Computed values

Na3LiNpO5 (Cm) by HISS => highest spin magnetic moment among all atomic sites 0.940 Bohr magnetons, E<sub>mix</sub> (ref. Na<sub>4</sub>NpO<sub>5</sub> and Li<sub>4</sub>NpO<sub>5</sub>, both I4/m) 8.896 meV atom⁻¹
LiHSe (lithium hydroselenide) (Cc), As<sub>Se</sub>, site fraction 1/24 by PBEsol (remark: doubtful: the result may have an error that comes from the set-up or the analysis) => highest spin magnetic moment among all atomic sites 0.086 Bohr magnetons
TiPbO<sub>4</sub> (titanium lead oxide) (I4<sub>1</sub>md), neutral Va<sub>Ti</sub>, supercell of 24 atoms by SOGGA => highest spin magnetic moment among all atomic sites 0.474 Bohr magnetons
intermetallic FeCoPtNi(100) surface (I-4m2), thickness t = 3.7 Å by HSE06 => highest spin magnetic moment among all atomic sites 3.504 Bohr magnetons
C1 Cr2 Si2 Y2(100) surface (C2/m), thickness t = 8.5 Å by r²SCAN (remark: doubtful) => highest spin magnetic moment among all atomic sites 3.100 Bohr magnetons
Li<sub>2</sub>NbVSe<sub>4</sub> (lithium niobium vanadium selenide) (P-6m2), (11-20)-oriented surface, thickness t = 3.4 Å by r²SCAN => highest spin magnetic moment among all atomic sites 1.983 Bohr magnetons
wurtz-kesterite Ag<sub>2</sub>FeSiS<sub>4</sub> by r2SCAN+rVV10 => highest spin magnetic moment among all atomic sites 3.359 Bohr magnetons
Cr1 F6 Ge2 (P-1) by LDA => highest spin magnetic moment among all atomic sites 3.946 Bohr magnetons
FeN4 (P-1) by HSE06 => highest spin magnetic moment among all atomic sites 0.001 Bohr magnetons
BaCoO<sub>3</sub> (barium cobaltate) (Cmcm) by HISS => highest spin magnetic moment among all atomic sites 2.177 Bohr magnetons [measured: BaCoO3 (hexagonal, chains of face-sharing CoO6 octahedra, P63/mmc): ordered moment = 0.53 μB (for Co, neutron powder diffraction)]
GaAl5N4P2 (Cm), neutral Al-on-P antisite (site 2 of 2), 24-atom cell by LDA => highest spin magnetic moment among all atomic sites 0.000 Bohr magnetons
IrF<sub>4</sub> (iridium(IV) fluoride) (Fdd2), (010)-oriented surface, thickness t = 9.5 Å by HSE06 => highest spin magnetic moment among all atomic sites 1.558 Bohr magnetons
wolframite-type gallium orthotantalate, Se<sub>Ga</sub>, site fraction 1/4 by HSE06 (remark: doubtful: differences from other cells or methods may come from unequal k-meshes, smearings or other settings) => highest spin magnetic moment among all atomic sites 0.275 Bohr magnetons
VNbO4 (P-421m), (100) surface, 9.4 Å film by r²SCAN => highest spin magnetic moment among all atomic sites 1.849 Bohr magnetons
NaMgCuF6 (P312) by MVS => highest spin magnetic moment among all atomic sites 1.168 Bohr magnetons
MnZn<sub>2</sub>N<sub>3</sub> (manganese zinc nitride) (Cmc2<sub>1</sub>) by HISS (remark: not the ground state) => highest spin magnetic moment among all atomic sites 2.079 Bohr magnetons